CaAuHg3 [I4mm]
functional: LDA
calculated band gap: 0.00 eV

Fr₂Ag₃Cl₅ [C2/m, No. 12]
functional: DD-r2SCANH
calculated band gap: 5.26 eV

CsRbGeBr₄ [I4mm, No. 107], +1% biaxial strain parallel to (110)
functional: rMGGAC
calculated band gap: 1.69 eV

WO3 [Pbcm], +0.75% uniaxial strain along [100]
functional: HISS+SOC
calculated band gap: 3.18 eV
expt.: unstrained WO3 (phase not stated): band gap 2.8 eV (orthorhombic)

Ag₂HgGeS₃Te [Cm, No. 8]
functional: LDA
calculated band gap: 0.00 eV

Rh2CuZn3 [Cmmm], on the lattice of Rh2AgZn3
functional: HSE06
calculated band gap: 0.00 eV

LaZrB4 [P6/mmm]
functional: HSE06
calculated band gap: 0.00 eV

PbSnO3 [R3m]
functional: HSE06
calculated band gap: 2.63 eV
expt.: PbSnO3 (Fd-3m): band gap 2.8 eV (powder, UV-vis diffuse reflectance)